CuNaS (space group No. 194) by r2SCAN+rVV10 => computed band gap 0.8 eV
Hg₄CaF₁₀ (space group No. 166) by HSE06 => computed band gap 3.2 eV
ordered In₀.₅Ga₀.₅I (space group No. 51) by HSE06 => computed band gap 1.6 eV
CsPSO₆ (space group No. 11) by HSE06 => computed band gap 7.1 eV
Li₃TaO₄ (trilithium tantalate) (space group No. 13), start: r²SCAN by GW (G0W0 from r2SCAN) => computed band gap 7.0 eV [experiment: Li3TaO4 (alloy, Fm-3m): band gap = 4.65 eV]
WS₂ (tungsten disulphide) (space group No. 166) by HSE06 => computed band gap 1.8 eV [experiment: WS2 (phase not stated): band gap = 1.4 eV (indirect, multilayer)]
PdRb₂S₆ (space group No. 84) by r2SCAN+rVV10 => computed band gap 1.2 eV
Ru₃LaSiB (space group No. 187) by r²SCAN => computed band gap 0.0 eV